Simulation summary

Formula	Space group	System	experiment	Theory	Remark	Result
tetragonal Mg$_2$HfZn$_3$	P4/mmm, No. 123	-	-	DFT (r2SCAN)	-	mean atomic volume 17.3 A^3/atom
orthorhombic Sr$_2$GaSi	Amm2, No. 38	-	-	PET-OMAD-S (machine-learned potential)	-	E$_{form}$ -0.48 eV per atom
B3PAsSb	Imm2	-	-	DFT (r2SCAN)	-	a-axis lattice constant 3.427 Å; cell length b 3.430 Å; lattice constant c 14.66 Å; density 5.013 g/cm³; average nearest-neighbor distance 2.071 Å; shortest bond length from P to its first coordination sphere 2.018 Å
In5AlAs3Bi3	P3m1	-1% uniaxial strain along [11-20]	-	DFT (r2SCAN)	-	minimum optical phonon frequency ω$_{min}$ at the Γ point (imaginary modes negative) 19.17 cm⁻¹
CaPdBi2O6	R3	-	-	DFT-PBEsol	-	a-axis lattice constant 5.763 Å; lattice constant c 14.43 Å; density 7.929 g/cm³; average nearest-neighbor distance 2.093 Å
monoclinic Ba$_2$Ag$_3$In	Cm, No. 8	-	-	PET-OMat-S (machine-learned potential)	-	E$_{form}$ -0.31 eV per atom
tetragonal NaMnSe$_2$	I$\bar{4}$m2, No. 119	-	-	MACE-MPA-0 (machine-learned potential)	without LO-TO splitting	highest optical phonon frequency at Γ 250 cm⁻¹
rhombohedral GaAlB$_3$N$_5$	R3m, No. 160	-0.75% isotropic strain within the (0001) plane	-	hybrid DFT (HSE06)	-	theoretical energy band gap 3.50 eV
BaSrH3Br	C2/m	-	-	optB88-vdW	doubtful: it includes the strain energy of another functional's geometry	E$_{form}$ -1.16 eV per atom
Sc3InAl2N6	P3m1	-	-	PET-OMAD-S (machine-learned potential)	without LO-TO splitting	highest optical phonon frequency at Γ 685 cm⁻¹
rhombohedral In$_2$Ga$_3$Al$_2$P$_7$	R3m, No. 160	constrained to the In$_2$Ga$_3$Al$_2$As$_7$ lattice	-	HISS	-	theoretical energy band gap 1.67 eV
tetragonal Mg$_2$SiO$_4$ (dimagnesium silicate)	I$\bar{4}$2d, No. 122	-	Mg2SiO4 (Fd-3m): highest zone-centre phonon 834 cm⁻¹ (Raman)	DFT-PBEsol	without LO-TO splitting	highest optical phonon frequency at Γ 934 cm⁻¹
rhombohedral La$_2$PtAl$_3$	R$\bar{3}$m, No. 166	at a pressure of 0.5 GPa	-	DFT-PBEsol	-	density of electronic states g(E) within roughly 0.2 eV on either side of the Fermi level 0.542 states/eV per atom
orthorhombic In$_5$NP$_3$As	Imm2, No. 44	-2% strain applied along the [100] axis	-	DFT-PBEsol	-	total energy per atom referenced to zero strain 2.671 meV per atom; stress along the uniaxial loading direction (positive for tension) -1.844 GPa
Ag4InGaO8	I-4	-	-	DFT-PBEsol	-	mean atomic volume 11.5 A^3/atom
cubic MgHfIrIn	F$\bar{4}$3m, No. 216	-	-	hybrid DFT (HSE06)	without LO-TO splitting	highest optical phonon frequency at Γ 267 cm⁻¹
MgIn2GeN4	I-42m	-	-	DFT (LDA)	-	mean atomic volume 13.3 A^3/atom
MgCd2Zn3Te6	Pmm2	-	-	PET-OMAD-S+D3(BJ) (machine-learned potential)	-	minimum optical phonon frequency ω$_{min}$ at the Γ point (imaginary modes negative) 27.25 cm⁻¹; isotropic average of the lattice thermal conductivity tensor at room temperature 3.861 W m-1 K-1; orientation-averaged phonon thermal conductivity at room temperature for isotopically pure material 3.946 W m-1 K-1
tetragonal InGa$_2$Zn	P4/mmm, No. 123	constrained to the InGa$_2$Sn lattice	-	DFT (r2SCAN)	-	minimum optical phonon frequency ω$_{min}$ at the Γ point (imaginary modes negative) -39.38 cm⁻¹
tetragonal BiAlO$_2$S	P4mm, No. 99	-	-	SevenNet-l3i5 (machine-learned potential)	-	E$_{form}$ -1.64 eV per atom
rock-salt SnP	Fm-3m	-	-	PET-OMAD-S (machine-learned potential)	-	mean atomic volume 20.9 A^3/atom
Mg2STe	R3m	-	-	LAK	-	mean atomic volume 28.2 A^3/atom
Ti2Se	P63/mmc	-1.2% biaxial strain in the (0001) plane	unstrained Ti2Se (Pnnm): volume 16.46 Å³/atom (diffraction)	OFR2	-	mean atomic volume 16.9 A^3/atom
tetragonal Ga$_2$AlSb$_3$	I$\bar{4}$m2, No. 119	+2.4% strain applied along the [100] axis	-	DFT (r2SCAN)	-	theoretical energy band gap 0.58 eV
tetragonal Mg$_2$CdHgSe$_4$	I$\bar{4}$, No. 82	-	-	DFT (r2SCAN)	-	minimum optical phonon frequency ω$_{min}$ at the Γ point (imaginary modes negative) 38.59 cm⁻¹; mean high-frequency relative permittivity 5.789; long-wavelength index of refraction (isotropic average) 2.406
cubic AlSb (aluminium antimonide)	F$\bar{4}$3m, No. 216	-3.6% isotropic strain within the (001) plane	-	rSCAN	-	total energy per atom referenced to zero strain 22.90 meV per atom; average of the two in-plane principal stresses (tension taken as positive) -3.583 GPa
tetragonal Cs$_5$CuO$_2$Te	P4/mmm, No. 123	-	-	PBEsol+U	-	CBM effective mass 0.46 m₀
triclinic TlTeS	P1, No. 1	-	-	DFT (r2SCAN)	-	mean atomic volume 31.9 A^3/atom
tetragonal HfZrRuZn	I4/mmm, No. 139	-	-	DFT-PBEsol	-	mean atomic volume 17.2 A^3/atom
cubic ZrNiCuAl	F$\bar{4}$3m, No. 216	(001) biaxial strain, ε$_∥$ = +1.5%, ε$_⊥$ = 0	-	DFT-PBEsol	without LO-TO splitting	highest optical phonon frequency at Γ 271 cm⁻¹
orthorhombic InGa$_2$Al$_3$P$_6$	Pmm2, No. 25	constrained to the InGa$_2$Al$_3$As$_6$ lattice	-	DFT (r2SCAN)	-	average nearest-neighbor distance 2.465 Å; average of the 4 shortest interatomic distances from the P site 2.489 Å
tetragonal Mg$_3$TiRh$_4$	P4/mmm, No. 123	-	-	DFT (r2SCAN)	-	intrinsic resistivity at 300 K 6.4 uOhm cm